DFT results

MACE-MPA-0 (machine-learned potential) predicts that LaAuTi₂O₆ (P4/mmm, #123) has a volume of 12.0 Å³ per atom.
rev-vdW-DF2 predicts that CuVP₂S₆ (C2, #5) has a volume of 18.9 Å³ per atom.
DFT (PBE) predicts that ScMn₆Ge₆ (P6/mmm, #191) (under uniaxial strain of +2% in the [11̄00] direction) has a volume of 14.3 Å³ per atom. As measured, unstrained ScMn6Ge6 (P6/mmm) has a volume of 14.33 Å³/atom (diffraction).
DFT (PBEsol) gives Ga₂AlPAs₂ (P3m1, #156) a volume of 21.9 Å³ per atom.
SCAN gives ZrCu₂Au (Fm3̄m, #225) a volume of 15.0 Å³ per atom.
DFT (r2SCAN) gives Cs₂RbSn₃I₉ (P3̄m1, #164) a volume of 48.0 Å³ per atom.
DFT (r2SCAN) predicts that ordered PbSn₀.₅Ge₀.₅ (P4̄m2, #115) has a volume of 35.2 Å³ per atom.
DFT (PBE) predicts that CsSnClIBr (P4/mmm, #123) (under uniaxial strain of -2.4% in the [100] direction) has a volume of 41.8 Å³ per atom.
TPSS gives ordered Sn₀.₅Ge₀.₂₅Si₀.₂₅ (R3m, #160) a volume of 28.7 Å³ per atom.
DFT (PBEsol) predicts that D022 tantalum trialuminide (I4/mmm, #139) has a volume of 15.6 Å³ per atom. In experiments on TaAl3 (I4/mmm), the volume is 15.75 Å³/atom (293 K, diffraction).
DFT (r2SCAN) predicts that Sn (Pm-3m) has a volume of 28.6 Å³ per atom. Experimentally, Sn (I41/amd) has a volume of 27.05 Å³/atom (diffraction).
DFT (r2SCAN) predicts that wurtzite magnesium telluride has a volume of 33.8 Å³ per atom. As measured, it has a volume of 32.42 Å³/atom (diffraction).